Calculated properties

DFT-HSE06 gives InNaTe₂ (space group I4/mcm) a lattice parameter a of 8.358 Å and a cell parameter along the c axis of 7.237 Å. Measurements on it find a = 8.33, c = 7.27 Å (diffraction).

vdW-DF3-opt2 predicts that UN (space group Fm-3m) has a magnetization M of 0.6 μB/atom.

SCAN gives orthorhombic samarium orthochromite (remark: 4f moments left out) a spin moment per Cr atom of 2.33 μB.

BLYP predicts that Co4Nb2O9 (space group P-3c1) has a ΔH_f of -1.7 eV/atom.

DFT (LDA) predicts that CsLu7Se11 (space group Cmce) has a volume per atom of 26 Å³ per atom. In the lab, CsLu7Se11 (Cmce) shows a volume of 28.19 Å³/atom (293 K, diffraction).

RPBE gives sillenite Bi₁₂GeO₂₀ an incompressibility of 38 GPa. Measurements on it find a bulk modulus of 63.3 GPa.

r2SCAN+rVV10 gives elemental tantalum (space group Im3̄m) a volume per atom of 18 Å³ per atom. Experimentally, it has a volume of 18.06 Å³/atom (diffraction).

HSE06+D3 predicts that lithium magnesium orthophosphate (space group Pnma) has a lattice parameter a of 10.012 Å, a cell parameter along the b axis of 5.828 Å and a cell parameter along the c axis of 4.630 Å. As measured, LiMgPO4 (Pnma) has a = 10.147, b = 5.909, c = 4.692 Å (diffraction, on the paper's own axes).